{"formula": "M-type GdTaO₄", "sg": "C2/c, No. 15", "case": "gold incorporated on the tantalum sublattice (AuTa), 1 in 4", "xc": "r²SCAN", "total spin moment per cell [μ_B]": 28, "largest on-site spin moment [μ_B]": 6.919}
{"formula": "YAu₆Al(010)", "sg": "C2/m, No. 12", "case": "8.6 Å film", "xc": "GGA-PBEsol", "mean NN distance [Å]": 2.678, "slab thickness between the outermost nuclei [Å]": 6.874, "smallest interatomic separation [Å]": 2.529}
{"formula": "Sr2Ca3Zn2", "sg": "P-1", "case": "neutral Sr-on-Ca antisite (3-fold site), 35-atom cell, from the pure elements", "xc": "rev-vdW-DF2", "remark": "doubtful: it includes the strain energy of another functional's geometry", "formation energy [eV]": 0.09}
{"formula": "RbAgPtF₆", "sg": "P312, No. 149", "xc": "r²SCAN", "a-axis length [Å]": 6.013, "c-axis lattice parameter [Å]": 5.544}
{"formula": "ZrVCo₄", "sg": "F4̄3m, No. 216", "case": "neutral cobalt-on-vanadium antisite (Co_V), 24-atom cell", "xc": "r²SCAN", "average DOS within approximately ±0.4 eV of the Fermi level [states/eV per atom]": 0.971, "degree of spin polarisation around EF [%]": -24.01, "total spin moment per cell [μ_B]": 28.96, "largest on-site spin moment [μ_B]": 1.829}
{"formula": "La₄CuZn", "sg": "P4/mmm, No. 123", "xc": "vdW-DF-cx", "average DOS within approximately ±0.4 eV of the Fermi level [states/eV per atom]": 1.316}
{"formula": "NdTe3", "sg": "Cmcm", "xc": "r²SCAN+D3(BJ)", "average DOS within approximately ±0.2 eV of the Fermi level [states/eV per atom]": 0.262, "degree of spin polarisation around EF [%]": 25.37, "largest on-site spin moment [μ_B]": 2.783}
{"formula": "Ti₅Ge₃", "sg": "P6₃/mcm, No. 193", "case": "gold incorporated on the germanium sublattice (AuGe), 1 in 12", "xc": "r²SCAN", "a-axis length [Å]": 7.564, "c-axis lattice parameter [Å]": 5.217, "average of the 11 shortest interatomic distances from the doping site [Å]": 2.790, "volume change per atom [%]": 0.799}
{"formula": "Rh₂CuAl₃", "sg": "P4/mmm, No. 123", "xc": "GGA-PBEsol", "heat of formation [eV per atom]": -0.81}
{"formula": "ordered W₀.₇₅Mo₀.₂₅", "sg": "Fm3̄m, No. 225", "case": "neutral tungsten vacancy (VW) (next to 8 W), 32-atom cell", "xc": "GGA-PBEsol", "remark": "doubtful", "average DOS within approximately ±0.4 eV of the Fermi level [states/eV per atom]": 0.476}
{"formula": "Ga₂Al₂NP₃(112̄0)", "sg": "R3m, No. 160", "case": "9.2 Å film", "xc": "r²SCAN+D3(BJ)", "electron affinity [eV]": 3.97}
{"formula": "SiO₂", "sg": "P2₁, No. 4", "case": "palladium incorporated on the silicon sublattice (PdSi) (site 2 of 2), 1 in 16", "xc": "SCAN+rVV10", "total spin moment per cell [μ_B]": 2, "largest on-site spin moment [μ_B]": 0.874}
{"formula": "monoclinic As₂Se₃", "sg": "P2₁/c, No. 14", "xc": "r²SCAN+D3(BJ)", "a-axis length [Å]": 4.340, "cell parameter along the b axis [Å]": 9.997, "c-axis lattice parameter [Å]": 12.79, "experiment": "a = 4.284 Å (X-ray diffraction, on the paper's own axes)"}
{"formula": "Ti₃WCu₂", "sg": "P4/mmm, No. 123", "xc": "HSE06", "average DOS within approximately ±0.4 eV of the Fermi level [states/eV per atom]": 0.832, "G_VRH [GPa]": 47.34, "VRH Young's modulus [GPa]": 128.3, "C11 [GPa]": 210.9, "C12 [GPa]": 122.2, "C13 [GPa]": 127.7}
{"formula": "Hf₂Ti₂SnS₁₀", "sg": "C2/m, No. 12", "case": "two-dimensional crystal, 2 layers", "xc": "r²SCAN+rVV10+SOC", "electron affinity [eV]": 5.74}
{"formula": "PtTe", "sg": "R3̄m, No. 166", "case": "arsenic incorporated on the tellurium sublattice (AsTe), 1 in 14", "xc": "optB88-vdW", "remark": "doubtful: it includes the strain energy of another functional's geometry", "ΔE_sub [eV]": 0.31}